Calculated properties

Calculations on the magnesium zinc oxide Mg5Zn2O7 (I4/mmm, No. 139) (at 2.5 GPa) with r2SCAN yield a volumetric strain of -1.363 %.
With HSE06, we obtain for intermetallic LaLi4Ag2 (I4/mmm, No. 139) (on the lattice of LaPd4Ag2) a DOS within ~0.2 eV of E_F of 0.481 states/eV per atom.
Calculations on Ca6 O1 Si2 (Fm-3m, No. 225) with SG4 (remark: without LO-TO splitting) yield a highest optical phonon frequency at Γ of 359 1/cm.
With r²SCAN+rVV10, we obtain for intermetallic Zr6Cr3NiIr2 (Cmmm, No. 65) a heat of formation of -0.3 eV/atom.
With r2SCAN, we obtain for the calcium copper silicide Ca2CuSi (Fm-3m, No. 225) (on the lattice of Ca2AgSi) an avg. NN distance r_NN of 3.133 Å and an avg. NN distance at the Cu site (8 neighbors) of 3.133 Å.
Calculations on intermetallic Zr3Co4Zn (R-3m, No. 166) with MACE-MPA-0 (machine-learned potential) yield a V/N of 15 Å^3/atom.
Calculations on the rubidium potassium sulfide RbKS5 (Cm, No. 8) (at 3 GPa) with HISS yield a computed band gap of 2.8 eV.
With LDA, we obtain for Zn (R-3m, No. 166) a V/N of 14 Å^3/atom. Experimentally, Zn (P63/mmc) has a volume of 15.21 Å³/atom (diffraction).